Simulation summary

Al20Si4P15 [Pmma, no. 51]
functional: r²SCAN
V/N: 21 A^3/atom

RbCrVO3F3 [P21/m, no. 11]
functional: HSE06
V/N: 14 A^3/atom

Y2PtB3C3Bi [R3, no. 146]
functional: r²SCAN
V/N: 16 A^3/atom

NaGe3P3 [Pmc21, no. 26]
functional: r2SCAN+rVV10
V/N: 23 A^3/atom
measured: volume 22.51 Å³/atom (93 K, diffraction)